CdInPS (R3m) by G0W0 from r²SCAN -> theoretical Eg^G₀W₀ 1.70 eV
FeIn3Al8Sb12 (iron indium aluminum antimonide) (#1), (011) surface plane by r²SCAN+rVV10 -> E_surf 0.81 J/m²
AgIn3As2Se2 (#115) by r2SCAN -> ρ 5.57 g cm⁻³, decomposition energy (negative if stable) 7 meV/atom, atomization energy per atom 3.06 eV per atom
Ga2Ge2O7 (#15) by HSE06 -> theoretical minimum direct band gap 4.79 eV, theoretical band-gap energy (incl. SOC) 4.79 eV
Sc2NiSi3 (scandium nickel silicide) (#11), (001) surface plane by r2SCAN (remark: on (001), next to Sc and Si) -> r2SCAN H2(g) dissociative chemisorption barrier 0.371 eV, DFT-r2SCAN reaction barrier for H2 dissociation from the adsorbed molecular precursor 0.54 eV, TS energy for H2 bond scission calculated with the r2SCAN meta-GGA 0.37 eV, dissociative chemisorption energy of H2 with fragments on neighbouring sites at the r²SCAN level -0.74 eV
TbTi4N6 (terbium titanium nitride) (#63) by PBEsol -> volume per atom 10.3 Å³ per atom
HgGaSbTe (Pmn21) by HSE06 -> theoretical minimum direct band gap 0.39 eV
YTh5 (Cmmm) by r2SCAN -> ρ 10.73 g cm⁻³, decomposition energy (negative if stable) 40 meV/atom, atomization energy per atom 5.60 eV per atom, N(EF) 1.31 per eV per atom
BaCe2O4 (barium cerium oxide) (#62) by r2SCAN -> theoretical band-gap energy 0.00 eV
La4Sb3Te (#139) by r²SCAN+rVV10 -> ρ 6.31 g cm⁻³, decomposition energy (negative if stable) 0 meV/atom, atomization energy per atom 5.12 eV per atom, N(EF) 0.29 per eV per atom
Sc2Hf3N4 (scandium hafnium nitride) (#164) by r2SCAN -> modulus of rigidity 145 GPa, Young modulus 355 GPa
Tm2PdAs (thulium palladium arsenide) (#11) by r2SCAN -> modulus of rigidity 39 GPa, Young modulus 102 GPa
TaRhTe4 (tantalum rhodium telluride) (#31) by r²SCAN+D4 -> E_exf 19.64 meV/Å²
LiBaSb (lithium barium antimonide) (#194), (20-21) surface plane by r2SCAN (remark: may be polar) -> E_surf 0.62 J/m²
La-Zn compound LaZn2 (#74) by r2SCAN -> formation energy from the elements -0.40 eV per atom [experiment: formation enthalpy -101.1 kJ/mol (powder, 298 K, solution calorimetry in liquid tin)]
Sc2Pt3Si5 (scandium platinum silicide) (#72), (121) surface plane by r2SCAN (remark: on (121), S next to Sc, H to Pt and Sc) -> DFT-r2SCAN reaction barrier for H2S dissociation from the adsorbed molecular precursor 0.02 eV, TS energy for H2S bond scission calculated with the r2SCAN meta-GGA -0.81 eV
CsBiMgSe3 (cesium bismuth magnesium selenide) (#63) by r²SCANh -> theoretical band-gap energy 1.70 eV
La-Ru-Ga compound LaRuGa3 (#107) by r²SCAN+rVV10 -> modulus of rigidity 31 GPa, Young modulus 85 GPa
DyTaO4 (dysprosium orthotantalate) (#13) by HSE06 (remark: 4f levels left out) -> theoretical band-gap energy 5.69 eV
MnTaO4 (P2/c) by r²SCAN+U -> B0 189 GPa
CaTb3Mn4O12 (calcium terbium manganese oxide) (#6) by r2SCAN -> ρ 7.02 g cm⁻³, N(EF) 0.112 per eV per atom
A-site-ordered perovskite CaCu3Mn4O12, neutral O vacancy, oxygen chemical potential at its upper limit by r2SCAN -> formation energy 3.02 eV
Ba3In4O9 (barium indium oxide) (#155), (02-27) surface plane by r2SCAN -> E_surf 0.94 J/m²
SrZn2O3 (strontium zinc oxide) (#71) by r2SCAN -> net spin moment 0.00 μB/atom